Simulation summary

formula; symmetry; system; functional; remark; result; experiment
CaNb2O6 (calcium metaniobate); P42/mnm; -; PW91; -; electron band mass 1.26 m0; -
PbZrO2Se; P4/mmm; -; GGA-PBEsol; -; "hole conductivity effective mass (directional harmonic mean) 0.162 m0; shear modulus (VRH average) 53.25 GPa; polycrystalline Young's modulus (Hill) 137.7 GPa; single-crystal elastic constant C11 298.2 GPa; single-crystal elastic constant C12 109.9 GPa"; -
MnFe2Pd4Ni5; Pmm2; +2.4% biaxial strain in the (100) plane; WC; -; "N(E) within ~0.4 eV of EF 0.778 states/eV per atom; spin polarization ratio near the Fermi energy -42.36 %; maximum local spin moment 3.687 μ_B"; -
NaBe2Ge2; P4/nmm; -; GGA-PBE; doubtful; N(E) within ~0.2 eV of EF 0.263 states/eV per atom; -
CaFe2HfO6; R32; -; GGA-PBEsol; -; maximum local spin moment 2.500 μ_B; -
SrSnBr4; P4/nmm; at 1 GPa; r2SCAN+rVV10; -; electron band mass 0.53 m0; -
BaFe2P2; I4/mmm; at 5 GPa; GGA-PBEsol; -; "unit cell dimension a 3.751 angstrom; c 11.80 angstrom; density 6.219 g/cc; avg. NN distance rNN 2.386 angstrom; smallest first-neighbour distance of barium 3.236 angstrom; longest Ba–X distance (X = first-shell neighbor) 4.047 angstrom"; BaFe2P2 (I4/mmm) at ambient pressure: a = 3.84, c = 12.442 Å
B1 zirconium mononitride; -; -; revTPSS; -; "N(E) within ~0.2 eV of EF 0.334 states/eV per atom; mean magnitude of the group velocity on the Fermi surface 10.18 10⁵ m/s"; -
Hf5Ge3; P63/mcm; -1.5% biaxial strain in the (10-10) plane; AM05; -; N(E) within ~0.4 eV of EF 0.476 states/eV per atom; -
InAlPAs; Pmm2; at 1 GPa; HSE; -; calculated Eg (direct) 1.676 eV; -
Zn2GaIn3O8; R-3m; +1.2% biaxial strain in the (0001) plane; r²SCAN; -; "strain energy per atom 3.026 meV atom⁻¹; average in-plane normal stress (+ tensile, − compressive) 3.421 GPa"; -
TaO2 (tantalum dioxide); I41/amd; -; revTPSS; -; calculated energy band gap 0.00 eV; TaO2 (P42/mnm): band gap = 0.3 eV (film, spectroscopic ellipsometry)
TiSnTe4; P2/m; -1% uniaxial strain along [010]; PBE+D3(BJ); -; "N(E) within ~0.2 eV of EF 0.529 states/eV per atom; strain energy per atom 0.609 meV atom⁻¹; uniaxial tensile stress (negative in compression) -0.601 GPa"; -
Ge2SeTe; P4/mmm; at 2 GPa; LDA; -; volume 22.6 A^3/atom; -
In3CuSn; Cm; -; GGA-PBEsol; doubtful: the k-mesh, or the interpolation on it, may be too coarse; N(E) within ~0.2 eV of EF 0.380 states/eV per atom; -
PHF2; P212121; -2% biaxial strain in the (001) plane; r2SCAN+D3(BJ); -; "longest F–X distance (X = first-shell neighbor) 1.613 angstrom; relative change in the (001) interplanar spacing 0.620 %"; -